DFT results

[LDA] HfWO4 in P21/c, No. 14, uniaxially strained by +1% along [010]: maximum distance from Hf to its first-shell neighbors = 2.126 Å, average transverse strain = -0.437 %
[PBE+D3(BJ)] ZrPtS4 in P2/m, No. 10, (100) in-plane biaxial strain of -3%: V/N = 19 Å³/atom
[r²SCAN] ordered HfSn0.5Ge0.5O4 in Immm, No. 71, 10 GPa: V/N = 11 Å³/atom
[LAK] platinum monoboride in P63/mmc, No. 194: V/N = 11 Å³/atom; vs experiment: volume 9.91 Å³/atom (diffraction)
[HSE06@PBE] ordered CdSe0.5Te0.5 in Cm, No. 8, (001) in-plane biaxial strain of -1%: computed lowest direct band-gap energy E_dir = 1.100 eV
[GGA-PBEsol] Al3InP4 in P-43m, +0.5% biaxial strain in the (001) plane (remark: without LO-TO splitting): ω_max(Γ) = 421 cm-1
[LDA] WSSe in P-6m2, No. 187, 4.5 GPa: computed electronic band gap = 0.3 eV; vs experiment: WSSe (P3m1): optical gap 1.89 eV (film, 1 layer, 4 K, reflectance contrast and photoluminescence)
[GGA-PBE] LuYAl2O6 in P4/mmm, No. 123, 4 GPa: V/N = 10 Å³/atom
[GGA-PBEsol] Ru2CoAg in Pmmm, No. 47: density of states N(E) averaged over approximately EF ± 0.2 eV = 1.409 states/eV per atom, electron spin polarization in an energy window around EF = -11.12 %, largest single-site spin moment (m_max) = 0.933 Bohr magnetons
[GGA-PBE] TiV2NbSi8 in Pmm2, No. 25, (001) in-plane biaxial strain of -1%: density of states N(E) averaged over approximately EF ± 0.4 eV = 0.518 states/eV per atom, energy relative to the unstrained structure = 2.743 meV atom⁻¹, average in-plane stress (σxx + σyy)/2 (tensile > 0) = -3.328 GPa
[LDA] fcc iridium in Fm-3m, No. 225: V/N = 14 Å³/atom; vs experiment: volume 14.15 Å³/atom (diffraction)
[GGA-PBEsol] CaBe2Ge2 in P4/nmm: computed electronic band gap = 0.0 eV
[GGA-PBE] LiBiCr4O8 in Imm2, No. 44: net magnetization = 0.0 μ_B/atom
[BLYP] MoNbN2 in P4/mmm, No. 123: density of states N(E) averaged over approximately EF ± 0.2 eV = 0.607 states/eV per atom
[GGA-PBE] ErFeNiSi2 in I-4m2, No. 119: density ρ = 7.575 g/cm^3, average nearest-neighbor distance = 2.434 Å, lattice constant a = 3.883 Å, c lattice constant = 9.825 Å, average nearest-neighbor distance at the 4-coordinate Fe site = 2.289 Å
[GGA-PBEsol] titanium difluoride in Fm-3m, No. 225: computed electronic band gap = 0.2 eV
[RPBE] 4H-ZnS in P63mc, -0.8% biaxial strain in the (0001) plane: computed electronic band gap = 2.4 eV; vs experiment: unstrained ZnS (4H, P63mc): band gap 3.85 eV
[PET-OMat-S (machine-learned potential)] ordered CoGe0.25Si0.75 in P21, No. 4: K0 = 175 GPa
[PET-OMat-S+D3(BJ) (machine-learned potential)] ordered Hg0.5Cd0.5Se0.25S0.25Te0.5 in Pmm2, No. 25, (001) in-plane biaxial strain of -0.5%: V/N = 31 Å³/atom
[GFN1-xTB (tight binding)] ordered In0.5Ga0.5N in P-4m2, No. 115, uniaxially strained by -2% along [100]: energy relative to the unstrained structure = 2.055 meV atom⁻¹, axial stress under uniaxial loading (tensile positive) = -2.217 GPa
[PET-MAD-S 1.6 (machine-learned potential)] ZnCd2F2Br4 in Immm, No. 71: relative energy E_rel (reference: I4/mmm ordering) = -37.49 meV atom⁻¹
[SevenNet-l3i5 (machine-learned potential)] ZnN2O6 in Pa-3, No. 205: V/N = 12 Å³/atom
[r²SCAN] cubic barium titanate in Pm-3m, No. 221, uniaxially strained by -1% along [111]: V/N = 13 Å³/atom; vs experiment: unstrained BaTiO3 (Pm-3m): volume 12.89 Å³/atom (diffraction)
[GGA-PBE] ordered Sc0.25Ga0.5Al0.25N in Cmm2, No. 35: heat of formation = -0.7 eV atom⁻¹